First-principles data

Fe3MnTa2 [R-3m] / r2SCAN+rVV10 / magnetization M: 1.24 μ_B/atom
NaRhTe2 [R-3m] / TM / theoretical bandgap: 0.29 eV
Lu5O12WY [P1] / r²SCAN (remark: doubtful) / hole effective mass m_h* harmonically averaged over directions: 2.198 m_0
rock salt SSr / PBEsol / V/N: 26.6 Å^3/atom; vs expt.: volume = 27.27 Å³/atom (diffraction)
HfZr3Ag2 [P4mm] / PBEsol / E_f: -0.13 eV/atom
IrPtTi4 [P4/mmm] / HISS (remark: without LO-TO splitting) / maximum zone-center phonon frequency (no LO-TO splitting): 390 cm⁻¹
Ni2AuGa [Fm-3m] / AM05 (remark: without LO-TO splitting) / maximum zone-center phonon frequency (no LO-TO splitting): 219 cm⁻¹
Cd2Hg2Mg2STe5 [C2] / r²SCAN / E_f: -0.66 eV/atom
BiSb3Sc4Te4 [I4mm] / r²SCAN / theoretical bandgap: 0.00 eV
Cu4La3LuO4 [I4mm] / r²SCAN / V/N: 18.9 Å^3/atom
CuHfInPd [F-43m] / r²SCAN / V/N: 16.8 Å^3/atom
BeSeTe3Zn3 [Pmm2] / r²SCAN / E_f: -0.59 eV/atom
Mn5W [C2/m] / PBEsol / magnetization M: 0.82 μ_B/atom
PbSeTe2Zn2 [Cm], using the PbCd2SeTe2 cell parameters / PBEsol (remark: doubtful) / static k value: 14.7
GeO8SiZr2 [I-4m2] / r²SCAN / density: 4.994 g cm⁻³ / average nearest-neighbour interatomic distance: 1.760 Å / a: 6.675 Å / length of lattice vector c: 6.137 Å / mean Si–neighbor distance (4 nearest neighbors): 1.633 Å / mean Ge–neighbor distance (4 nearest neighbors): 1.737 Å
α-AgGaO2 [R-3m], under uniaxial strain of -3% in the [1-100] direction / r²SCAN / strain energy per atom: 7.758 meV/atom / uniaxial normal stress (compression negative): -6.899 GPa
CrMn2Ru [Fm-3m], using the CrMn2Ni cell parameters / r²SCAN (remark: doubtful: a control may not isolate what it is meant to, or may not be quite as described; without LO-TO splitting) / maximum zone-center phonon frequency (no LO-TO splitting): 293 cm⁻¹
Ba3O9Y4 [R3] / GAM / theoretical bandgap: 3.36 eV; vs expt.: band gap = 5.59 eV (powder, diffuse reflectance)
Sn4GeSi3 [Pmm2] / PBEsol / theoretical bandgap: 0.00 eV
Pt2RhZn4 [I4/mmm] / PET-OMat-S (machine-learned potential) (remark: doubtful: it relaxed to a cell whose proportions differ from the given one's by over 8%) / V/N: 15.8 Å^3/atom
AsCs5CuSb [R3m] / rev-vdW-DF2 / E_f: -0.37 eV/atom
Ba6Cd2In3Na [Immm], (010) in-plane biaxial strain of -1% / PBEsol (remark: without LO-TO splitting) / maximum zone-center phonon frequency (no LO-TO splitting): 131 cm⁻¹
AsBeNa [P-6m2] / PET-OMAD-S (machine-learned potential) / lowest Γ-point phonon frequency excluding acoustic modes (imaginary reported as negative): 124.1 cm⁻¹
C2HfTi3 [Pm] / r2SCAN+SOC / theoretical bandgap: 0.00 eV
Ba2Bi3 [Immm] / r2SCAN+D3(BJ) / theoretical bandgap: 0.00 eV; vs expt.: band gap = 0 eV (a metal, no gap)
CaLaAg2 [Fm-3m] / HSE06 / theoretical bandgap: 0.00 eV
SrCu2Cd [R-3m] / PBEsol / lowest Γ-point phonon frequency excluding acoustic modes (imaginary reported as negative): 67.78 cm⁻¹ / e-ph resistivity at 300 K (I ∥ ab): 7.573 μΩ-cm / 300 K lattice-scattering resistivity along c: 25.73 μΩ-cm / λ: 0.319 / electron mean free path at 300 K: 12.71 nm
As2In5O2PS [Pmm2] / PBEsol / V/N: 25.6 Å^3/atom
AgH2I4Rb [I222] / PBEsol+D3 (remark: doubtful) / hole effective mass m_h* harmonically averaged over directions: 0.855 m_0
PdPtTi6 [Pm-3], (110) in-plane biaxial strain of +2.25% / HISS (remark: without LO-TO splitting) / maximum zone-center phonon frequency (no LO-TO splitting): 309 cm⁻¹
Cl5Cs2ISn [I4mm] / PET-MAD-S 1.6+D3(BJ) (machine-learned potential) / lowest Γ-point phonon frequency excluding acoustic modes (imaginary reported as negative): 35.52 cm⁻¹
Cr3N4Ti [Pm-3m] / PBEsol+SOC (remark: not the ground state; doubtful: it includes the strain energy of another functional's geometry) / formation energy referenced to the Fm-3m phases of TiN and CrN: -42.08 meV/atom